Computed values

We ran PW91 on Ge substituting for Sb (site 4 of 4) in ordered Ba₀.₅Ca₀.₅Sb₂ [#6] (1 out of 16) and found that its average DOS within approximately ±0.4 eV of the Fermi level is 0.256 states/eV per atom.
When ordered Ta₀.₅Nb₀.₅SSe [#156] is calculated with PBE+D3(BJ) (remark: doubtful), the average DOS within approximately ±0.4 eV of the Fermi level is 0.660 states/eV per atom.
When Sb substituting for Ti in Ba2NbTiO6 [P4/mmm] (1 in 4) is calculated with rSCAN, the average DOS within approximately ±0.4 eV of the Fermi level is 0.167 states/eV per atom.
When HfNb₅N₆ [#187] is calculated with vdW-DF-C09, the average DOS within approximately ±0.4 eV of the Fermi level is 0.240 states/eV per atom.
We ran DFT-PBE on Cl substituting for O (site 1 of 3) in TiV3O8 [Cmmm] (1 in 16) and found that its average DOS within approximately ±0.4 eV of the Fermi level is 0.421 states/eV per atom, its spin polarization ratio near the Fermi energy is 84.02 %, its cell spin magnetic moment is 6.997 Bohr magnetons and its largest on-site spin moment is 0.990 Bohr magnetons.
When Au₂PdIn [#123] is calculated with DFT (LDA), the average DOS within approximately ±0.4 eV of the Fermi level is 0.391 states/eV per atom.
We ran DFT-PBEsol on C substituting for B (site 1 of 2) in YSc₃B₈ [#191] (1 out of 16) and found that its average DOS within approximately ±0.4 eV of the Fermi level is 0.293 states/eV per atom.
Experimentally, Al (Fm-3m) has a plasma energy of 12.5 eV (by fitting optical data) and a product of resistivity and mean free path of 7.6 10⁻¹⁶ Ω m² (single crystal, by Fuchs' model, residual resistivity against thickness). When Al [#225] is calculated with DFT (r2SCAN), the average DOS within approximately ±0.4 eV of the Fermi level is 0.374 states/eV per atom, the Drude plasma energy ħω_p averaged over directions is 12.34 eV and the directionally averaged resistivity–mean free path product is 5.375 10⁻¹⁶ Ω m².
When Nb₅Ge₃ [#69] is calculated with DFT (LDA), the average DOS within approximately ±0.4 eV of the Fermi level is 0.424 states/eV per atom.
We ran DFT (LDA) on As substituting for Te in MnTe₂ [#205] (1 out of 16) and found that its average DOS within approximately ±0.4 eV of the Fermi level is 0.920 states/eV per atom, its spin polarization ratio near the Fermi energy is -80.24 %, its cell spin magnetic moment is 9.305 Bohr magnetons and its largest on-site spin moment is 1.587 Bohr magnetons.
When ScAl2P3 [P-6m2] is calculated with DFT-PBE (remark: doubtful: the average over energy may be far from the value at the Fermi level itself, and can even change the other way), the average DOS within approximately ±0.4 eV of the Fermi level is 0.233 states/eV per atom.
When S substituting for Se (3-fold site) in a sheet of Bi3Se4 (1 in 16) is calculated with DFT (LDA), the average DOS within approximately ±0.4 eV of the Fermi level is 0.316 states/eV per atom.
We ran DFT-PBEsol on Hf substituting for Ta in TaSi₂ [#151] (1 out of 9) and found that its average DOS within approximately ±0.4 eV of the Fermi level is 0.287 states/eV per atom.
We ran DFT-PBEsol on a neutral O vacancy (next to 2 Mg and 2 Mo) in majindeite (Mg₂Mo₃O₈) (supercell size: 26 atoms) (remark: doubtful: the average over energy may be far from the value at the Fermi level itself, and can even change the other way) and found that its average DOS within approximately ±0.4 eV of the Fermi level is 0.165 states/eV per atom.
When Ga substituting for Co (site 4 of 4) in FeCo₄Ni [#156] (biaxial ε∥ = +1% on (0001), 25% Ga) is calculated with DFT (LDA), the average DOS within approximately ±0.4 eV of the Fermi level is 1.148 states/eV per atom, the spin polarization ratio near the Fermi energy is -14.51 %, the cell spin magnetic moment is 6.472 Bohr magnetons and the largest on-site spin moment is 1.982 Bohr magnetons.
When Zn substituting for Ga in Li₂AuGa [#216] (1 out of 8) is calculated with DFT-PBEsol, the average DOS within approximately ±0.4 eV of the Fermi level is 0.297 states/eV per atom.
When CsTeO₄ [#141] is calculated with DFT (r2SCAN), the average DOS within approximately ±0.4 eV of the Fermi level is 0.843 states/eV per atom.
We ran DFT-PBE on a neutral P vacancy in Hf₂Si₂PI [#99] (supercell size: 24 atoms) and found that its average DOS within approximately ±0.4 eV of the Fermi level is 0.376 states/eV per atom.
When Sb substituting for Te in WVS₂Te₂ [#187] (dopant: Sb, 25%) is calculated with PBE+D3(BJ), the average DOS within approximately ±0.4 eV of the Fermi level is 0.411 states/eV per atom, the spin polarization ratio near the Fermi energy is -10.20 %, the cell spin magnetic moment is 0.870 Bohr magnetons and the largest on-site spin moment is 0.649 Bohr magnetons.
We ran DFT-PBEsol on TaNbC [P3m1] and found that its average DOS within approximately ±0.4 eV of the Fermi level is 0.383 states/eV per atom.
We ran DFT (r2SCAN) on neutral antisite Ti on the Hf sublattice in Hf₂TiC₃ [#164] (supercell size: 24 atoms) and found that its average DOS within approximately ±0.4 eV of the Fermi level is 0.130 states/eV per atom.
We ran DFT (r2SCAN) on a neutral Th vacancy in ThRhAl [#157] (supercell size: 27 atoms) and found that its average DOS within approximately ±0.4 eV of the Fermi level is 0.675 states/eV per atom.
We ran DFT-PBE on Au substituting for Pt (next to 4 Mn, 6 Ni and 2 Pt) in MnFePtNi5 [Pmm2] (1 in 4) and found that its average DOS within approximately ±0.4 eV of the Fermi level is 0.768 states/eV per atom, its spin polarization ratio near the Fermi energy is -32.40 %, its cell spin magnetic moment is 39.69 Bohr magnetons and its largest on-site spin moment is 3.415 Bohr magnetons.
We ran DFT-PBEsol on Pb substituting for Ga in ordered In₀.₅Ga₀.₅P₀.₅Sb₀.₅ [#156] (at a (0001) biaxial strain of +2% (ordered structure's axes), site fraction 1/9) and found that its average DOS within approximately ±0.4 eV of the Fermi level is 0.197 states/eV per atom.
When a neutral Sr vacancy in SrAl₂Si₂ [#164] (supercell size: 30 atoms) is calculated with DFT (r2SCAN), the average DOS within approximately ±0.4 eV of the Fermi level is 0.224 states/eV per atom.
We ran DFT (r2SCAN) on TiWCu [#156] and found that its average DOS within approximately ±0.4 eV of the Fermi level is 0.978 states/eV per atom.
When W substituting for Mo (7-fold site) in TiMoP [#31] (dopant: W, 12.5%) is calculated with DFT-PBEsol, the average DOS within approximately ±0.4 eV of the Fermi level is 0.577 states/eV per atom.
We ran LAK on Ta2AgCu3 [P3m1] and found that its average DOS within approximately ±0.4 eV of the Fermi level is 0.523 states/eV per atom.
We ran LAK on Ga substituting for Si (site 3 of 7) in Si₇CGe₆ [#8] (dopant: Ga, 7.14%) and found that its average DOS within approximately ±0.4 eV of the Fermi level is 0.109 states/eV per atom.
When Sb substituting for Sn in SrSnP [P4/nmm] (25% Sb) is calculated with DFT (LDA) (remark: doubtful), the average DOS within approximately ±0.4 eV of the Fermi level is 0.287 states/eV per atom.
We ran DFT-PBE on Ag substituting for Cu in Cu [Fm-3m] (12.5% Ag) (remark: doubtful: the k-mesh, or the interpolation on it, may be too coarse) and found that its average DOS within approximately ±0.4 eV of the Fermi level is 0.324 states/eV per atom.
When Pb substituting for Sb in La2Sb [I4/mmm] (1 in 10) is calculated with DFT (LDA), the average DOS within approximately ±0.4 eV of the Fermi level is 1.152 states/eV per atom.